Simulation summary

monoclinic MnAu6Cd [C2/m] by LDA → net magnetic moment μ 0.50 μ_B/atom
orthorhombic Mn3Al2Sn [Cmmm] by LDA → net magnetic moment μ 1.20 μ_B/atom
tetragonal PtMn [P4/mmm], +1.5% axial strain in the [100] direction by r²SCAN → net magnetic moment μ 0.00 μ_B/atom
MnFe5Pt2 [I4/mmm], on the lattice of MnFe5Co2 by WC → net magnetic moment μ 1.67 μ_B/atom
tetragonal YFe2Sn2 [I4/mmm], at the lattice parameters of YPd2Sn2 by PBEsol → net magnetic moment μ 0.92 μ_B/atom
rhombohedral WCo3 [R-3m] by PBEsol → net magnetic moment μ 0.15 μ_B/atom
W2VSe4Te2 [P3m1] by TASK → net magnetic moment μ 0.11 μ_B/atom
trigonal VSn3Se8 [P-3m1] by rMGGAC → net magnetic moment μ 0.09 μ_B/atom
cubic MnGe [Pm-3m] by r²SCAN → net magnetic moment μ 1.98 μ_B/atom; vs measured: MnGe (cubic B20 (FeSi type), P213): saturation moment per atom = 1 μB (ceramic, high-field magnetisation)
tetragonal HfVO4 [I4_1md] by r²SCAN → net magnetic moment μ 0.17 μ_B/atom
tetragonal Pb2VO4 [I4/mmm], at the lattice parameters of Ba2VO4 by r²SCAN → net magnetic moment μ 0.14 μ_B/atom
rhombohedral Co2Cu5Al [R-3m], +1.5% axial strain in the [0001] direction by SOGGA → net magnetic moment μ 0.39 μ_B/atom
cubic Ba2UMnS6 [Fm-3m], +1.5% uniaxial deformation along [110], cell otherwise fixed by r2SCAN+SOC → net magnetic moment μ 0.49 μ_B/atom
orthorhombic Fe4Co4PtNi [Amm2] by r²SCAN → net magnetic moment μ 1.94 μ_B/atom
CdMnSi [P4/nmm], on the lattice of MgMnSi by OFR2 → net magnetic moment μ 0.67 μ_B/atom
TiCr2Pt9 [P4/mmm] by r²SCAN → net magnetic moment μ 0.50 μ_B/atom